DFT results

| Crystal | Space group | System | Theory | Remark | Result | observed |
|---|---|---|---|---|---|---|
| WV2S2Se4 | P3m1 | spins ferromagnetic | r2SCAN+D3(BJ) | doubtful: it includes the strain energy of another functional's geometry | E_form -0.9 eV atom⁻¹ | - |
| tetragonal SbPSe | P4/nmm, No. 129 | - | LDA | - | V/N 21 Å3/atom | - |
| rhombohedral In₆AlSb₇ | R3m, No. 160 | uniaxial [0001] strain of -2% | PBEsol+D3 | - | V/N 33 Å3/atom | - |
| trigonal BeCd₂Se₂Te | P3m1, No. 156 | - | LDA | - | calculated Eg^dir 0.798 eV | - |
| tetragonal MgCdHg₂Te₄ | I4̄2m, No. 121 | - | B3LYP | - | calculated Eg^dir 1.109 eV | - |
| rhombohedral Ga₂AlB₂P₅ | R3m, No. 160 | - | PET-OMAD-S (machine-learned potential) | - | bulk modulus 101 GPa | - |
| trigonal Mg₂SnS₄ | P3̄m1, No. 164 | - | MACE-MPA-0 (machine-learned potential) | - | V/N 22 Å3/atom | - |
| ZrGa2-type TiAl₂ | - | P = 3 GPa | r²SCAN | - | d_max from Ti to its first coordination shell 2.963 angstrom; relative volume variation -2.405 % | - |
| γ-TeO₂ | - | uniaxial [001] strain of -1% | rVV10 | doubtful: it relaxed to a cell whose proportions differ from the given one's by over 8% | V/N 16 Å3/atom | unstrained TeO2 (P212121): volume = 15.23 Å³/atom (diffraction) |
| triclinic InAsS₃Se | P1, No. 1 | - | HSE | - | bulk modulus 16 GPa | - |
| Nb3W4Mo | I4/mmm | at 10 GPa | GGA-PBEsol | - | V/N 16 Å3/atom | - |
| monoclinic WAs₂ | C2/m, No. 12 | ε_biax = +2.4% in the (100) plane, all other strains zero | HSE | - | average DOS within approximately ±0.2 eV of the Fermi level 0.252 states/eV per atom | - |
| trigonal CsLiAg₄Bi₂ | P3m1, No. 156 | - | r²SCAN | - | average DOS within approximately ±0.2 eV of the Fermi level 0.268 states/eV per atom | - |
| orthorhombic Ru₂CoAgAl₆ | Amm2, No. 38 | - | PET-OMat-S (machine-learned potential) | - | GH 69.60 GPa; polycrystalline Young's modulus (Hill) 180.2 GPa; ν_VRH 0.294; longitudinal wave speed cL in a polycrystal 6.176 km s⁻¹; transverse wave speed cT in a polycrystalline solid 3.334 km s⁻¹; Debye temperature ΘD from the average sound velocity 458.8 K | - |
| monoclinic Ti₂Si₂O₇ | C2/m, No. 12 | +2.25% strain along [010], no Poisson relaxation | r²SCAN | doubtful: it relaxed to a cell whose proportions differ from the given one's by over 8% | net magnetic moment μ 0.2 Bohr magnetons per atom | - |
| FeNb2S6 | Cm | +1.6% uniaxial strain along [010], other dimensions held | HSE06+D3 | - | calculated Eg^dir 1.906 eV; E_strain 2.889 meV per atom; uniaxial normal stress (compression negative) 2.723 GPa | - |
| Ga4Al4TeSe7 | P3m1 | +1.5% biaxial strain in the (0001) plane, other dimensions held | HSE06+D3(BJ) | - | calculated band-gap energy 1.6 eV | - |
| monoclinic Ba₃Hg₄Ge₂ | C2/m, No. 12 | - | GGA-PBEsol | - | E_form -0.6 eV atom⁻¹ | - |
| monoclinic TiTa₂W₄ | C2/m, No. 12 | - | PET-OMAD-S (machine-learned potential) | - | E_form 0.0 eV atom⁻¹ | - |
| trigonal Hf₂Zr₂C₂SeS | P3m1, No. 156 | ordered, space group P3m1, 5% unlike pairs | HSE | - | average DOS within approximately ±0.4 eV of the Fermi level 0.168 states/eV per atom | - |
| tetragonal HfTiAg₃ | P4mm, No. 99 | - | r²SCAN | doubtful: it includes the strain energy of another functional's geometry | E_form 0.0 eV atom⁻¹ | - |
| orthorhombic MnFeSn | Pnma, No. 62 | - | GGA-PBEsol | - | average DOS within approximately ±0.4 eV of the Fermi level 0.782 states/eV per atom; spin polarization near the Fermi level -36.32 %; GH 49.49 GPa; polycrystalline Young's modulus (Hill) 132.2 GPa; maximum local spin moment 2.747 μ_B; ν_VRH 0.336 | - |
| tetragonal Nb₅W₄Cr | P4/mmm, No. 123 | - | r2SCAN+rVV10 | - | V/N 16 Å3/atom | - |
| CeLuK2F8 | P4/mmm | - | BEEF-vdW | - | net magnetic moment μ 0.1 Bohr magnetons per atom | - |
| monoclinic BiSeI | P2₁/m, No. 11 | - | LAK | - | calculated band-gap energy 1.8 eV | BiSeI (Pnma): optical gap = 1.3 eV (light polarised E parallel to c) |
| alpha-NiMoO₄ | C2/m, No. 12 | ε_biax = +1.6% in the (100) plane | HSE | - | electron effective mass 1.58 mₑ | - |
| monoclinic Hg₃Sn₂Se₂Te₃ | C2/m, No. 12 | - | GGA-PBEsol | - | lowest q = 0 optical phonon frequency ν_opt (minus sign if imaginary) 31.13 cm⁻¹ | - |
| rhombohedral CsCrTe₂ | R3m, No. 160 | ε_biax = +1% in the (0001) plane | HSE | - | net magnetic moment μ 0.8 Bohr magnetons per atom | - |
| tetragonal Rb₂GeClBr₅ | I4mm, No. 107 | - | HSE | - | calculated band-gap energy 2.1 eV | - |
| CdGa2S2Se2 | P1 | - | r²SCAN | - | bulk modulus 41 GPa | - |
| tetragonal ZrSiS₄ | I4₁/a, No. 88 | - | HSE | - | calculated Eg^dir 1.920 eV; directionally averaged hole effective mass (harmonic mean) 0.568 mₑ | - |
| tetragonal HfAg₅ | P4/mmm, No. 123 | - | MACE-MPA-0 (machine-learned potential) | without LO-TO splitting | highest optical phonon frequency at Γ 146 cm⁻¹ | - |